Computed values

Task: estimate the r²SCAN+rVV10 result for RbTbSe2 (R-3m).
Answer: average volume per atom 30.4 A^3/atom
As measured, it has a volume of 30.37 Å³/atom (153 K, diffraction).

Task: estimate the r2SCAN meta-GGA result for La2In3Sn3 (Pmmm).
Answer: average volume per atom 27.4 A^3/atom

Task: estimate the HSE06 hybrid DFT result for defect chalcopyrite ZnIn2Te4.
Answer: average volume per atom 34.4 A^3/atom

Task: estimate the r²SCAN+rVV10 result for Ni2CoSe3 (P63/mcm).
Answer: average volume per atom 15.7 A^3/atom

Q: What does r²SCAN+rVV10 give for Ho2LuAlS6 (R3, #146)?
A: The average volume per atom is 22.3 A^3/atom.

Q: What does r²SCAN+rVV10 give for ThOsI (P4/nmm)?
A: The average volume per atom is 29.2 A^3/atom.

Q: What does r2SCAN meta-GGA give for LiCuCr2S4 (Imma, #74)?
A: The average volume per atom is 15.8 A^3/atom.

Q: What does r2SCAN meta-GGA give for antiperovskite Ca3PbO (Pm-3m) (no spin)?
A: The average volume per atom is 22.6 A^3/atom.
Measurements on Ca3PbO (Pm-3m) find a volume of 22.77 Å³/atom (diffraction).

Task: estimate the r²SCAN+rVV10 result for KLuS2 (R-3m, #166).
Answer: average volume per atom 24.3 A^3/atom
Experimentally, it has a volume of 24.61 Å³/atom (301 K, diffraction).

Task: estimate the DFT (PBE) result for Ta5Te4S4 (F-43m, #216).
Answer: average volume per atom 26.1 A^3/atom

Q: What does r2SCAN meta-GGA give for CoNiGe (P63/mmc, #194) (ISPIN = 1)?
A: The average volume per atom is 11.3 A^3/atom.

Q: What does optB86b-vdW give for TlBiF4 (I41/amd, #141)?
A: The average volume per atom is 17.6 A^3/atom.

Task: estimate the r²SCANh result for KAlTiO4 (R3, #146).
Answer: average volume per atom 17.3 A^3/atom

Q: What does DFT (PBE) give for chalcostibite CuSbS2?
A: The average volume per atom is 21.3 A^3/atom.
Experimentally, it has a volume of 20.70 Å³/atom (diffraction).

Q: What does r2SCAN meta-GGA give for Eu5SiO4Cl6 (C2/c)?
A: The average volume per atom is 21.0 A^3/atom.
Measurements on it find a volume of 21.33 Å³/atom (diffraction).

Task: estimate the HSEsol result for TlLaS2 (R-3m, #166).
Answer: average volume per atom 28.3 A^3/atom

Task: estimate the r2SCAN meta-GGA result for TlBC4N4 (I41/a, #88).
Answer: average volume per atom 17.8 A^3/atom

Task: estimate the r2SCAN meta-GGA result for Mn6Zn2N (I4/mmm, #139).
Answer: average volume per atom 13.5 A^3/atom

Q: What does r²SCAN+rVV10 give for SbO2F (C2/m)?
A: The average volume per atom is 12.7 A^3/atom.

Task: estimate the r2SCAN meta-GGA result for Ti2FeCu3Al2 (Pn-3m, #224).
Answer: average volume per atom 13.3 A^3/atom

Q: What does r2SCAN meta-GGA give for Sr6Y2Al4O15 (C2, #5)?
A: The average volume per atom is 14.4 A^3/atom.

Task: estimate the r2SCAN meta-GGA result for BaFe2As2 (I4/mmm, #139).
Answer: average volume per atom 21.5 A^3/atom
Experiment gives it a volume of 20.43 Å³/atom (293 K, diffraction).

Task: estimate the r2SCAN meta-GGA result for Ti7O10 (C2/m).
Answer: average volume per atom 10.2 A^3/atom

Task: estimate the r2SCAN meta-GGA result for U3ON2 (I4/mmm, #139) (ISPIN = 1).
Answer: average volume per atom 14.1 A^3/atom